Computed values

RPBE+D3 run on triclinic Mg2B2O5 (remark: doubtful: it includes the strain energy of another functional's geometry) finished: E_form = -2.56 eV/atom
DFT-PBEsol run on MgCd3ZnTe5 [Cm], +2% biaxial strain in the (001) plane finished: volume per atom = 33.2 Å³/atom
PET-OMat-S (machine-learned potential) run on BaSr2Cl6 [P-6] finished: volume per atom = 27.5 Å³/atom
DFT-PBEsol run on CdZn2SSe2 [P3m1], at 1.5 GPa (remark: doubtful) finished: ε(0) = 9.9
GW (G0W0@LDA) run on 1T-HfS2 [P-3m1], +2% uniaxial strain along [1-100] finished: theoretical direct band gap = 2.909 eV
DFT-PBE run on Sc2InN3 [C2/m] finished: volume per atom = 12.0 Å³/atom
DFT (r2SCAN) run on MoP2 [Cmc21], +4.5% shear strain between [100] and [010] finished: density of electronic states g(E) within roughly 0.2 eV on either side of the Fermi level = 0.160 states/eV per atom, strain energy per atom = 11.76 meV per atom, shear stress = 5.661 GPa
DFT-PBE run on B2 CoFe [Pm-3m], -3.6% biaxial strain in the (001) plane, other dimensions held finished: net magnetization = 2.16 μB/atom; vs experiment: unstrained CoFe (Pm-3m): saturation moment per atom 2.4 μB (nearly complete atomic order)
TPSS run on CsAu3O2 [P-3m1], -2.25% biaxial strain in the (10-10) plane, other dimensions held (remark: doubtful) finished: electron band mass = 1.34 mₑ
DFT (LDA) run on WSe2, nanosheet, +2.4% biaxial strain in its plane finished: work function = 5.28 eV
PET-OMAD-S (machine-learned potential) run on In [I-43d], -2% biaxial strain in the (001) plane finished: strain energy per atom = 2.902 meV per atom, average in-plane stress (σxx + σyy)/2 (tensile > 0) = -0.940 GPa
PET-OMAD-S (machine-learned potential) run on hcp Mg [P63/mmc], -0.8% biaxial strain in the (11-20) plane finished: volume per atom = 22.2 Å³/atom; vs experiment: unstrained Mg (P63/mmc): volume 23.79 Å³/atom (diffraction)